Calculated properties

bcc elemental antimony / revPBE / density of states within about 0.2 eV of the Fermi level: 0.646 states/eV per atom / mean Fermi velocity: 13.82 10⁵ m/s
B3 N4 Sc1 (Pmm2) / rev-vdW-DF2 / density of states within about 0.2 eV of the Fermi level: 0.176 states/eV per atom
C2 Ta1 Zr1 (Pmm2), (010)-plane biaxial strain: -1% / DFT (PBE) / density of states within about 0.2 eV of the Fermi level: 0.649 states/eV per atom / mean Fermi velocity: 3.238 10⁵ m/s / energy relative to the unstrained cell: 4.452 meV/atom / mean in-plane stress, positive in tension: -5.673 GPa
C1 Ge1 Pb2 (P3m1) / DFT (PBE) / density of states within about 0.2 eV of the Fermi level: 0.439 states/eV per atom
Au2 Ge1 P2 (Cmcm) / r2SCAN meta-GGA (remark: doubtful) / density of states within about 0.2 eV of the Fermi level: 0.280 states/eV per atom
Ge2 Mg1 Sb4 Sn1 (Cm), ε_[010] = -3%, uniaxial / DFT-LDA / density of states within about 0.2 eV of the Fermi level: 0.412 states/eV per atom / uniaxial stress, positive in tension: -3.580 GPa
Ga2 Sn2 Te5 (P-3m1), in the Ge2Ga2Te5 lattice / SCAN (remark: doubtful) / density of states within about 0.2 eV of the Fermi level: 0.423 states/eV per atom
ordered Sn0.25Si0.75 (P-4m2), in the GeSi3 lattice / DFT (PBE) (remark: doubtful) / density of states within about 0.2 eV of the Fermi level: 0.024 states/eV per atom
Mo1 Se1 Te1 (P3m1) / optB88-vdW (remark: doubtful) / density of states within about 0.2 eV of the Fermi level: 0.351 states/eV per atom
O4 Ti1 W1 (Cmmm), (100)-plane biaxial strain: -1% / DFT (PBEsol) / density of states within about 0.2 eV of the Fermi level: 0.575 states/eV per atom / energy relative to the unstrained cell: 4.066 meV/atom / mean in-plane stress, positive in tension: -6.223 GPa
Ag1 Lu2 Tl1 (Fm-3m), P = 6 GPa / optB88-vdW / density of states within about 0.2 eV of the Fermi level: 0.784 states/eV per atom / mean Fermi velocity: 2.604 10⁵ m/s
NbWMo2 (Pm), -3% biaxial strain in the (001) plane / DFT (PBEsol) / density of states within about 0.2 eV of the Fermi level: 0.460 states/eV per atom
TaSbS5 (I4mm) / DFT (PBEsol) / density of states within about 0.2 eV of the Fermi level: 0.419 states/eV per atom
Sb2RuCoO6 (P4mm), at 4 GPa / rev-vdW-DF2 / density of states within about 0.2 eV of the Fermi level: 0.462 states/eV per atom
Hf1 N1 Ta1 (P31m) / SCAN / density of states within about 0.2 eV of the Fermi level: 0.348 states/eV per atom
cubic rhenium(VI) oxide, ε_[001] = -1%, uniaxial / DFT (PBE) (remark: doubtful) / density of states within about 0.2 eV of the Fermi level: 0.221 states/eV per atom
delta-niobium(III) nitride / DFT-LDA (remark: doubtful: the cell's symmetry or starting geometry may have kept it from a lower structure) / density of states within about 0.2 eV of the Fermi level: 0.477 states/eV per atom / mean Fermi velocity: 8.622 10⁵ m/s / shear modulus (Hill average): 145.4 GPa / Young's modulus (Hill average): 381.7 GPa / elastic constant C11: 736.2 GPa / elastic constant C12: 141.3 GPa; vs measured: shear modulus = 165 GPa (Voigt average of elastic constants measured by neutron scattering), Young's modulus = 400 GPa (sound velocity), C11 = 608 GPa (295 K, neutron scattering), C12 = 134 GPa (295 K, neutron scattering)
Pd1 Pt1 Si1 (Amm2) / DFT (PBEsol) / density of states within about 0.2 eV of the Fermi level: 0.214 states/eV per atom
Co2 Ni1 Pd1 (Cmmm) / r2SCAN meta-GGA / density of states within about 0.2 eV of the Fermi level: 0.717 states/eV per atom / mean Fermi velocity: 4.312 10⁵ m/s / spin polarisation near the Fermi level: -64.18 % / largest spin moment on one atom: 2.009 μB
TaVCo6 (P-6m2) / WC / density of states within about 0.2 eV of the Fermi level: 0.940 states/eV per atom
Bi2 Ni3 Sn2 (Cm), P = 9 GPa / DFT-LDA / density of states within about 0.2 eV of the Fermi level: 0.395 states/eV per atom
Co1 Ni5 Sn2 (Amm2), P = 5 GPa / DFT (PBEsol) / density of states within about 0.2 eV of the Fermi level: 0.820 states/eV per atom / spin polarisation near the Fermi level: -29.80 % / largest spin moment on one atom: 0.592 μB
C1 Nb1 Si1 Ta1 (R3m), in the HfTaCSi lattice / DFT (PBEsol) / density of states within about 0.2 eV of the Fermi level: 0.674 states/eV per atom / mean Fermi velocity: 4.993 10⁵ m/s
ordered W0.5Mo0.5N (Pmm2) / DFT-LDA / density of states within about 0.2 eV of the Fermi level: 0.521 states/eV per atom / mean Fermi velocity: 5.260 10⁵ m/s
Nb1 Te4 V1 (P-6m2), P = 4 GPa / rev-vdW-DF2 / density of states within about 0.2 eV of the Fermi level: 0.806 states/eV per atom / spin polarisation near the Fermi level: -15.18 % / largest spin moment on one atom: 0.774 μB
Co2 Cu1 Hf1 (P3m1), in the TiCo2Cu lattice / PW91 / density of states within about 0.2 eV of the Fermi level: 0.706 states/eV per atom / mean Fermi velocity: 3.323 10⁵ m/s / spin polarisation near the Fermi level: -37.27 % / largest spin moment on one atom: 1.603 μB
Nb4P2O (P-6m2) / DFT-LDA / density of states within about 0.2 eV of the Fermi level: 0.459 states/eV per atom
Cr3Si-type Mo3Al, ε_biax = +2.4% in the (001) plane, all other strains zero / DFT (PBEsol) / density of states within about 0.2 eV of the Fermi level: 0.475 states/eV per atom / energy relative to the unstrained cell: 28.61 meV/atom / mean in-plane stress, positive in tension: 12.31 GPa
ZrMoSe2Te2 (Cm), +2% uniaxial strain along [001] / PBE+D3(BJ) / density of states within about 0.2 eV of the Fermi level: 0.563 states/eV per atom / energy relative to the unstrained cell: 2.609 meV/atom / uniaxial stress, positive in tension: 1.732 GPa
Pt2SSe2Te (P3m1) / DFT-LDA / density of states within about 0.2 eV of the Fermi level: 0.508 states/eV per atom
Ge1 S4 Sb2, two-dimensional crystal, in the GeSb2Se4 lattice / rev-vdW-DF2 (remark: doubtful) / density of states within about 0.2 eV of the Fermi level: 0.144 states/eV per atom
Mo3 Nb1 Ti2 (Cmmm), (001)-plane biaxial strain: +1.2% / DFT (PBE) / density of states within about 0.2 eV of the Fermi level: 1.029 states/eV per atom